At the r²SCAN+rVV10 level, the point defect S<sub>Te</sub> (site 2 of 7) in MgCd<sub>3</sub>Hg<sub>3</sub>Te<sub>7</sub> (Cm, no. 8) (site fraction 1/21) shows a theoretical widest gap near the Fermi level of 0.214 eV and a theoretical gap between filled and empty levels of 0.214 eV.
At the TASK level, the point defect Sb<sub>S</sub> in CsAuS (Cmcm, no. 63) (site fraction 1/8) shows a theoretical widest gap near the Fermi level of 1.950 eV and a theoretical gap between filled and empty levels of 1.126 eV.
At the HSE06 hybrid DFT level, the point defect Cd<sub>Zn</sub> in SrZnOTe (P2<sub>1</sub>, no. 4) (site fraction 1/8) shows a theoretical widest gap near the Fermi level of 2.628 eV and a theoretical gap between filled and empty levels of 2.628 eV.
At the DD-RSH-CAM level, the point defect V<sub>Mg</sub> (q = 0) in RbMgAuTe<sub>2</sub> (C2/m, no. 12) (30 atoms/cell) (remark: doubtful) shows a theoretical widest gap near the Fermi level of 2.027 eV.
According to PBEsol+D3(BJ), cubic antiperovskite Na<sub>3</sub>TeH has a theoretical widest gap near the Fermi level of 2.620 eV and a theoretical gap between filled and empty levels of 2.620 eV.
According to DFT (PBEsol), delafossite AgInO2 (R-3m) has a theoretical widest gap near the Fermi level of 0.255 eV and a theoretical gap between filled and empty levels of 0.255 eV. As measured, it has a band gap of 1.9 eV (α, delafossite).
According to HSE06 hybrid DFT, the point defect Pb<sub>In</sub> (site 1 of 2) in HgIn<sub>2</sub>Se<sub>2</sub>Te<sub>2</sub> (C2, no. 5) (site fraction 1/10) (remark: doubtful) has a theoretical widest gap near the Fermi level of 0.443 eV and a net spin moment of the cell of 1 μB.
According to HSE06 hybrid DFT, Sn substituting for Si in ZnSiO3 (Ibam) (1 in 12) has a theoretical widest gap near the Fermi level of 4.902 eV and a theoretical gap between filled and empty levels of 4.902 eV.
At the AM05 level, the point defect Sn<sub>In</sub> (next to 2 As and 2 P) in In<sub>2</sub>Ga<sub>4</sub>P<sub>3</sub>As<sub>3</sub> (P1, no. 1) (site fraction 1/4) shows a theoretical widest gap near the Fermi level of 0.258 eV and a theoretical gap between filled and empty levels of 0.000 eV.
At the HSE06 hybrid DFT level, La3Y2LuO9 (P3m1) shows a theoretical widest gap near the Fermi level of 3.131 eV and a theoretical gap between filled and empty levels of 3.131 eV.
According to r²SCAN0, Sr2CoZnO2Se2 (Cm) has a theoretical widest gap near the Fermi level of 4.264 eV, a theoretical gap between filled and empty levels of 4.264 eV and a largest spin moment on one atom of 2.489 μB.
According to vdW-DF-C09, the point defect Co<sub>Al</sub> (site 1 of 3) in Cu<sub>3</sub>GaAl<sub>2</sub>Se<sub>6</sub> (C2, no. 5) (site fraction 1/8) (remark: doubtful: the moment doesn't fit the electron count, so bands are partly filled on this k-mesh) has a theoretical widest gap near the Fermi level of 0.221 eV and a theoretical gap between filled and empty levels of 0.000 eV.
At the DFT-LDA level, the point defect S<sub>Br</sub> (next to 2 Mg and 1 Ni) in Mg<sub>2</sub>NiBr<sub>6</sub> (C2/m, no. 12) (site fraction 1/18) shows a theoretical widest gap near the Fermi level of 2.235 eV and a theoretical gap between filled and empty levels of 0.429 eV.
According to HSE06 hybrid DFT, CsAuZnTe<sub>2</sub> (C2/m, no. 12) has a theoretical widest gap near the Fermi level of 2.156 eV and a theoretical gap between filled and empty levels of 2.156 eV.
According to HSE06+D3(BJ), VIn<sub>7</sub>Se<sub>8</sub> (Cm, no. 8) (far configuration) has a theoretical widest gap near the Fermi level of 1.119 eV, a theoretical gap between filled and empty levels of 1.119 eV, a net spin moment of the cell of 4 μB and a largest spin moment on one atom of 1.997 μB.
At the HSE06 hybrid DFT level, Sb substituting for Mg in Mg6SiO8 (Fm-3m) (1 in 12) (remark: doubtful: the run may have ended in a false, metastable or unconverged electronic or spin state) shows a theoretical widest gap near the Fermi level of 2.425 eV, a theoretical gap between filled and empty levels of 0.000 eV, a net spin moment of the cell of 0.000 μB and a largest spin moment on one atom of 0.000 μB.
At the DFT-LDA level, the point defect Si<sub>Sb</sub> in KBaSb (F-43m, no. 216) (site fraction 1/8) shows a theoretical widest gap near the Fermi level of 0.624 eV and a theoretical gap between filled and empty levels of 0.000 eV.
According to HSE06 hybrid DFT, the point defect O<sub>C</sub> (5-fold site) in α-Mg<sub>2</sub>C<sub>3</sub> (O doping level: 8.33%) has a theoretical widest gap near the Fermi level of 2.377 eV and a theoretical gap between filled and empty levels of 2.377 eV.
At the HSE06 hybrid DFT level, Au substituting for Mo (6-fold site) in beta′-MoO3 (P21/c) (1 in 8) shows a theoretical widest gap near the Fermi level of 1.960 eV, a theoretical gap between filled and empty levels of 1.960 eV, a net spin moment of the cell of 1 μB and a largest spin moment on one atom of 0.866 μB. In experiments on undoped MoO3 (orthorhombic alpha-MoO3, Pnma), the band gap is 3.2 eV.
According to SCAN+rVV10, K<sub>3</sub>TeH (Pm-3m, no. 221) has a theoretical widest gap near the Fermi level of 3.440 eV and a theoretical gap between filled and empty levels of 3.440 eV.
At the rVV10 level, the point defect W<sub>Mo</sub> (q = 0) in Sn<sub>2</sub>WMo<sub>2</sub>S<sub>10</sub> (P1, no. 1) (30 atoms/cell) shows a theoretical widest gap near the Fermi level of 0.382 eV and a theoretical gap between filled and empty levels of 0.382 eV.
According to HSE06+D3(BJ), the point defect S<sub>i</sub> (q = 0) in Sn<sub>5</sub>S<sub>6</sub>Se<sub>4</sub> (P-3m1, no. 164) (45 atoms/cell) has a theoretical widest gap near the Fermi level of 0.981 eV and a theoretical gap between filled and empty levels of 0.981 eV. Measurements on undoped SnS1.2Se0.8 (alloy, P-3m1) find a band gap of 1.71 eV (300 K, piezoreflectance).
At the DFT (PBEsol) level, the point defect Ga<sub>Ge</sub> in Zn<sub>2</sub>GeO<sub>4</sub> (R-3, no. 148) (site fraction 1/6) shows a theoretical widest gap near the Fermi level of 1.995 eV and a theoretical gap between filled and empty levels of 0.000 eV. Measurements on undoped Zn2GeO4 (R-3) find a band gap of 4.9 eV (300 K).
According to r2SCAN meta-GGA, C substituting for N (next to 3 Ga and 3 In) in Sc3In2GaN6 (P-3m1) (1 in 18) has a theoretical widest gap near the Fermi level of 0.617 eV and a theoretical gap between filled and empty levels of 0.000 eV.